Al2Se2Te (R3m); rev-vdW-DF2; theoretical band gap 0.00 eV
ordered Ga0.5Al0.5Sb (P3m1); PBE0; theoretical band gap 1.26 eV
2H-GaSb, under uniaxial strain of +2.4% in the [11-20] direction, other dimensions fixed; DFT (PBEsol); theoretical band gap 0.00 eV [expt.: GaSb (P63mc): band gap = 0.84 eV (nanostructure, monochromated valence EELS onset)]
V2O3 (Pnma), cell parameters taken from Ti2O3; DFT (PBE); theoretical band gap 0.00 eV [expt.: unstrained V2O3 (C2/c): band gap = 0.6 eV (at an unstated temperature)]
Cd3Ga2SnO8 (Cm); DFT-LDA; theoretical band gap 0.55 eV
InAl3N4 (Pm); PBEsol0; theoretical band gap 3.88 eV
Pb2SnTiO6 (R3m), +1% biaxial strain parallel to (0001); HSE06 hybrid DFT; theoretical band gap 3.95 eV
ordered Cs0.5Na1.5S (C2/m), cell parameters taken from CsAg3S2; HSE06 hybrid DFT; theoretical band gap 3.07 eV
ordered VSe1.5Te0.5 (P3m1); r²SCAN+rVV10; theoretical band gap 0.00 eV
ordered Hf0.5Ti0.5SnS4 (C2/m), +4.5% [100]/[010] shear strain; HSEsol; theoretical band gap 0.79 eV
KCuAgI3 (Pmm2); DFT (PBEsol); theoretical band gap 1.52 eV
CdHgTe2 (P3m1), +1% uniaxial strain along [11-20], other dimensions held; PBE+D3(BJ); theoretical band gap 0.00 eV